DFT results

BiInSe3 [R3m], at 3 GPa / rVV10 / calculated smallest direct gap: 0.646 eV
lanthanum platinum bismuthide [No. 216], lattice parameters set to ScPtBi values / SCAN / calculated smallest direct gap: 0.498 eV
MgH4O2Cl2 [No. 12] / GGA-PBEsol / calculated smallest direct gap: 5.431 eV
TiPtSi [No. 216], (001)-plane biaxial strain: +0.5% / GW (G0W0 from r2SCAN) / calculated smallest direct gap: 2.333 eV
AlB3N4 [No. 8], ε_[100] = +0.8%, uniaxial / LDA / calculated smallest direct gap: 2.962 eV
ilmenite-type zinc metagermanate, (0001)-plane biaxial strain: -1.2% / HSE / calculated smallest direct gap: 4.763 eV
LiHfRhPb [No. 216] / B1WC / calculated smallest direct gap: 2.243 eV
Cs2SeI4 [No. 139], (001)-plane biaxial strain: +3% / HSE / calculated smallest direct gap: 2.438 eV
Sr2CdPSb [No. 36] / HSE / calculated smallest direct gap: 1.003 eV
CdHgS2 [No. 5], (010)-plane biaxial strain: -1.2% / HSE / calculated smallest direct gap: 1.760 eV
B2NP [No. 160], (10-10)-plane biaxial strain: +1.5% / GW (G0W0 from HSE06) / calculated smallest direct gap: 2.517 eV
Ti2S3Se [No. 12], lattice parameters set to Zr2S3Se values / LDA / calculated smallest direct gap: 0.393 eV
Bi2S3 [R-3m] / HSE06+D3 / calculated smallest direct gap: 1.447 eV; vs experiment: Bi2S3 (Pnma): smallest direct gap = 1.7 eV (electrodeposited film)
Cs2HgGeSe4 [No. 121] / r2SCAN50+SOC / calculated smallest direct gap: 4.729 eV
GaAl3N3P [No. 8], (010)-plane biaxial strain: +1.5% / HISS (remark: doubtful) / calculated smallest direct gap: 0.907 eV
zinc-blende GaN [F-43m], +1.5% shear strain between [110] and [001] / HSE / calculated smallest direct gap: 2.950 eV; vs experiment: unstrained GaN (zincblende, F-43m): band gap = 3.3 eV (0 K)
MgSiO3 post-perovskite [Cmcm] / DD-r2SCANH / calculated smallest direct gap: 9.084 eV; vs experiment: MgSiO3 (enstatite, Pbca): band gap = 8.8 eV (300 K, normal-incidence specular reflectance)
Cu2MgSiS4 [No. 121], lattice parameters set to Cu2CdSiS4 values / HSE / calculated smallest direct gap: 2.852 eV; vs experiment: unstrained Cu2MgSiS4 (orthorhombic, Pmn21): band gap = 3.2 eV
Rb2AgInF6 [No. 225] / mTASK / calculated smallest direct gap: 4.174 eV
Zn2SnS4 [I-4] / RS-DDH / calculated smallest direct gap: 2.786 eV
Be2SSe [No. 122], ε_[100] = +0.8%, uniaxial / RS-DDH / calculated smallest direct gap: 3.906 eV
Li2HgI4 [I-42m], at 0.5 GPa / HSE / calculated smallest direct gap: 3.046 eV
cinnabar (mercury sulfide), ε_[0001] = -0.75%, uniaxial / HSE06+D3(BJ) / calculated smallest direct gap: 2.322 eV; vs experiment: unstrained HgS (cinnabar (alpha), P3121): band gap = 2.1 eV (direct)
GaBAsSb [No. 9] / HISS / calculated smallest direct gap: 1.154 eV / hole mass (harmonic mean over directions): 0.167 m_e
Te2SeSO8 [No. 8], +3% (010) biaxial strain, out-of-plane dimension fixed / GGA-PBEsol / calculated smallest direct gap: 3.017 eV
Ba4CaTe5 [No. 139], lattice parameters set to Sr4CaTe5 values / r²SCAN / calculated smallest direct gap: 1.607 eV
RbNa2AgO2 [No. 58], lattice parameters set to RbNa2AuO2 values / r2SCAN0 / calculated smallest direct gap: 4.211 eV
hexagonal zinc telluride [No. 186], +2.25% shear, axes [0001] and [1-100] / evGW0@r2SCAN / calculated smallest direct gap: 2.579 eV; vs experiment: ZnTe (P63mc): band gap = 2.3 eV (nanostructure, micro-photoluminescence of single nanowires at room temperature)
Mg2ZnAs2 [P3m1], -0.75% biaxial strain in the (0001) plane / HSE12s / calculated smallest direct gap: 1.671 eV
Cu3In3SiSe8 [No. 81], lattice parameters set to Cu3Ga3SiSe8 values / evGW@r2SCAN / calculated smallest direct gap: 1.331 eV
InAl2GaAsP3 [Pm] / HSE / calculated smallest direct gap: 1.986 eV
In3GaP4 [No. 6] / r2SCANh / calculated smallest direct gap: 1.565 eV; vs experiment: In0.75Ga0.25P (P63mc): band gap = 1.6 eV (nanostructure, 10 K, photoluminescence assigned to band-to-band emission)